| formula | space group | method | remark | result | experiment |
|---|---|---|---|---|---|
| Sr2YbNbO6 | P21/c | r2SCAN+rVV10, corrected for spin-orbit coupling | - | formation energy -3.38 eV/atom | - |
| calcium fluoride | Fm-3m | optB88-vdW | - | TO phonon at Γ 255 cm⁻¹ | zone-centre TO phonon 261 cm⁻¹ |
| inverse spinel cobalt gallate | Imma | AM05 | - | volume 10.2 Å³/atom | - |
| monoclinic potassium chlorate | - | rVV10 | - | lattice constant a 4.616 Å; lattice constant b 5.575 Å; lattice constant c 6.874 Å; cell angle β 107.96 degrees | a = 4.657, b = 5.591, c = 7.099 Å (single crystal, single-crystal X-ray diffraction, on the paper's own axes) |
| iridium triarsenide | Im-3 | r2SCANh | - | isotropic shear modulus 103 GPa; isotropic Young's modulus 251 GPa; isotropic Poisson's ratio 0.222; elastic constant C11 299 GPa; elastic constant C12 76.4 GPa; elastic constant C13 76.4 GPa | - |
| α-ThSi2-type lanthanum disilicide | - | PBE0 | - | computed band gap 0.00 eV | band gap 0 eV (a metal, no gap) |
| CsSCN | Pnma | BEEF-vdW | - | formation energy -0.55 eV/atom | formation enthalpy -50 kcal/mol, or -0.542 eV/atom (298 K, thiocyanate) |
| rock salt manganese(II) oxide | - | r2SCAN+U | - | spin moment of Mn 4.25 μB | ordered moment 4.892 μB (for Mn, bulk) |
| Ba2Cu3O4Cl2 | I4/mmm | B3LYP | - | magnetic moment 0.09 μB/atom | - |
| cubic barium titanate | Pm-3m | HSE | - | volume 12.6 Å³/atom | volume 12.86 Å³/atom (diffraction) |
| inverse Heusler Fe2CoGa | - | MACE-MPA-0 (a learned potential that was trained on PBE), at its own relaxed structure and not DFT's | - | formation energy -0.16 eV/atom | - |
| monoclinic B2S3 | P21/c | GGA-PBE | it relaxed far from the starting structure | lattice constant a 5.043 Å; lattice constant b 10.946 Å; lattice constant c 19.394 Å; cell angle β 90.79 degrees | - |
| C15 LuFe2 | Fd-3m | GGA-PBE | - | formation energy -0.16 eV/atom | - |
| galena (lead sulfide) | - | BLYP | - | isotropic shear modulus 27.9 GPa; isotropic Young's modulus 69.6 GPa; isotropic Poisson's ratio 0.248; elastic constant C11 103 GPa; elastic constant C12 17.6 GPa; elastic constant C13 17.6 GPa | shear modulus 34.3 GPa (isotropic-solid value), Young's modulus 83.3 GPa (galena), Poisson's ratio 0.28 (300 K, ultrasonic pulse-echo), C11 124 GPa (300 K), C12 29.8 GPa (galena, single crystal, 298 K) |
| EuCdGeSe4 | Ama2 | GGA-PBE | - | lattice constant a 10.826 Å; lattice constant b 10.715 Å; lattice constant c 6.749 Å | a = 10.752, b = 10.627, c = 6.674 Å (293 K, X-ray diffraction, on the paper's own axes) |
| spinel ZnFe2O4 | Fd-3m | r2SCAN+D4 | without LO-TO splitting | highest zone-center phonon 637 cm-1 | highest zone-centre phonon 647 cm⁻¹ (spinel, 300 K, Raman spectroscopy) |